Calculated properties

formula  symmetry  case  method  result  measured
LiCoAs  P4/nmm  -  r²SCAN+rVV10  net magnetic moment μ 0.00 μ_B/atom  -
BK2Pt2  I4cm  -  r²SCAN  ρ 5.24 g/cm³; E_hull (compound itself excluded from the hull) -49 meV/atom; cohesive energy Ec 4.22 eV atom⁻¹; D(EF) 0.29 per eV per atom  -
B2 Mg0.5Hg0.5  -  -  PBE  formation energy per atom -0.23 eV atom⁻¹  formation enthalpy -56.3 kJ/mol for MgHg (298 K, Knudsen effusion mass spectrometry)
lanthanum aluminum germanide  I41md  -  r²SCAN  net magnetic moment μ 0.00 μ_B/atom  -
Ca3NPb  Pnma  -  r²SCAN+rVV10  ρ 4.67 g/cm³; E_hull (compound itself excluded from the hull) 22 meV/atom; cohesive energy Ec 3.84 eV atom⁻¹; D(EF) 0.11 per eV per atom  -
SSe2Zr2  C2/m  -  r²SCAN  mean atomic volume 22.2 Å^3/atom  -
Cu2ZnZr  Fm-3m  -  PBEsol  logarithmic average phonon frequency ω_log 10.9 meV; product λ⟨ω²⟩ of EPC constant and mean square phonon frequency 73 meV²  -
calcium subnitride  P-3m1  -  r²SCAN  E_hull (compound itself excluded from the hull) -77 meV/atom  -
NNaO  P-1  -  r²SCAN  net magnetic moment μ 0.00 μ_B/atom  -
BFSe  Amm2  start: r²SCAN  GW (G0W0 from r²SCAN)  theoretical energy band gap 4.15 eV  -
Na2BaTeCl2  P-3m1  -  vdW-DF-cx  mean atomic volume 28.5 Å^3/atom  -
RbSO2F  P21/m  -  r²SCAN  maximum zone-center phonon frequency without the nonanalytic correction 1186 1/cm; Raman shift of the strongest line from 120 to 400 cm⁻¹ 363 1/cm; Raman scattering efficiency of the strongest peak in the 120–400 cm⁻¹ range 62.0 10⁻⁹ per cm and steradian; combined scattering efficiency of all Raman peaks from 120 to 400 cm⁻¹ (longitudinal optical phonons omitted) 91.0 10⁻⁹ per cm and steradian; peak area of the strongest Raman mode in the 120–400 cm⁻¹ region normalized to the area of the entire spectrum 27 %  -
Al6Li2Pt3  P-3m1  -  PBEsol  ρ 7.81 g/cm³; D(EF) 0.28 per eV per atom  -
strontium hydride fluoride  Pnma  -  optB86b-vdW  formation energy per atom -2.35 eV atom⁻¹  -
SrCa2Bi2  P-3m1  temperature: 300  Boltzmann equation in r²SCAN  mean κ_lat at T = 300 K obtained by solving the phonon Boltzmann equation with r2SCAN force constants 2.28 W m-1 K-1  -
α-titanium nitride bromide  -  -  an independent-particle absorption spectrum (r²SCAN+D4, shifted to HSE06's gap)  photon energy at which the absorption coefficient reaches 1 μm⁻¹ 1.60 eV; ε∞ (IPA) 7.10; polarization-dependent absorption edge shift 1.44 eV; α(1550 nm) 0.00 per μm; theoretical energy of the absorption threshold above the fundamental gap 0.00 eV  -
GaN2P  Pc  temperature: 300, bands: hse06, carriers: holes, doping: 19  strained cells' levels (r²SCAN, without spin-orbit coupling)  DP constant for holes 1.8 eV  -
I4O3Tl2  Cm  -  r²SCAN+rVV10  ρ 6.15 g/cm³; E_hull (compound itself excluded from the hull) 42 meV/atom; cohesive energy Ec 2.58 eV atom⁻¹  -
CFLiO3Sr  P-6  -  r²SCAN+rVV10  net magnetic moment μ 0.00 μ_B/atom  -
I4In3Tl  Pm  -  r²SCAN  mh* along the heaviest direction 0.82 m0; hole density-of-states effective mass 0.88 m0; vertical energy spacing from the valence band edge to the next band below 0.67 eV; minimum energy spacing between the highest and second-highest valence bands near the band edge 0.35 eV  -
lithium fluoroborate  P3121  -  r²SCAN  formation energy per atom -3.17 eV atom⁻¹  formation enthalpy -1876 kJ/mol (298 K)
Al3B8Sc  P6/mmm  -  r²SCAN  ρ 3.34 g/cm³; E_hull (compound itself excluded from the hull) 27 meV/atom; cohesive energy Ec 5.63 eV atom⁻¹; D(EF) 0.15 per eV per atom  -
NaN3  C2/m  -  PBEsol  mean atomic volume 14.5 Å^3/atom  -
gamma-lithium iron dioxide  I41/amd  -  a learned potential, Reuss's bound at 300 K, on a structure that the potential relaxed and DFT didn't  Reuss bulk modulus at 300 K from a machine-learning interatomic potential 123.3 GPa  LiFeO2 (disordered rock salt, Fm-3m): bulk modulus 152.8 GPa (300 K, synchrotron powder XRD)